Calculated properties

Ni2PtGeO6 (No. 146) was studied in r2SCAN+U, where its bulk modulus equals 225 GPa.

CdMnO3 (Pnma) was studied in r2SCAN+U, where its formation energy per atom equals -1.62 eV per atom.

A (11-1) slab of BaHgSnP2 (No. 9) was studied in DFT (r2SCAN) (remark: may be polar), where its surface formation energy equals 0.61 J/m2.

Within r2SCAN+rVV10, Cu3Au2 (No. 139) is found to have a charge-current spin polarization P_j (majority spin positive) of 0.00 %, an rms Fermi velocity of 11.23 10⁵ m/s, a lowest intraband plasma frequency over all polarization directions of 8.09 eV, a bulk resistivity times mean free path, ρ_0λ of 8.4 10⁻¹⁶ Ω m², a ρλ along the best axis of 8.3 10⁻¹⁶ Ω m² and a product of bulk resistivity and mean free path along the least favourable axis of 8.6 10⁻¹⁶ Ω m².

Be2Si4C5 (R3m) was studied in DFT (r2SCAN), where its net magnetization equals 0.00 μB per atom.

TiMoS4 (No. 164) was studied in rev-vdW-DF2, where its theoretical energy band gap equals 0.00 eV.

CeSn7O16 (No. 113) (non-spin-polarized) was studied in hybrid DFT (HSE06), where its theoretical energy band gap equals 3.09 eV.

SiO2 (No. 122) was studied in DFT (r2SCAN), where its highest zone-centre vibrational wavenumber excluding the longitudinal-optical (LO) shift equals 1211 cm⁻¹, its relative contribution of the most intense infrared peak in the range 770–1250 cm⁻¹ to the total intensity of the whole spectrum equals 28 %, its band strength A of the most intense infrared absorption within 770–1250 cm⁻¹ equals 747 km/mol per formula unit, its summed intensity of all IR-active modes within 770–1250 cm⁻¹ per unit volume equals 60.67 km/mol per Å³ and its wavenumber of the most intense infrared band in the 770–1250 cm⁻¹ region equals 1071 cm⁻¹. Measurements on SiO2 (rutile (stishovite), P42/mnm) find a highest zone-centre phonon of 967 cm⁻¹ (Raman scattering).

Within r2SCAN with independent particles and HSE06's gap, Li24B3As3(PO4)8 (No. 150) is found to have a spread of the absorption onset energy E_onset between polarisations of 1.99 eV, a high-frequency dielectric constant ε_∞ in the independent-particle approximation of 3.85, a maximum theoretical power conversion efficiency (PCE) of a solar absorber layer 500 nm thick of 33.3 % and an α at λ = 589 nm of 7.49 per μm.

MgZrH4 (R3m) was studied in DFT (r2SCAN), where its net magnetization equals 0.00 μB per atom.

Within DFT (r2SCAN), ScHf3N4 (No. 221) is found to have an rms Fermi velocity of 10.68 10⁵ m/s, a plasma energy along the a direction of 8.03 eV, a plasma frequency ω_p along b of 8.03 eV and a ħω_p,c of 8.03 eV.

RbCrVO3F3 (No. 62) was studied in r2SCAN+U, where its formation energy per atom equals -2.74 eV per atom.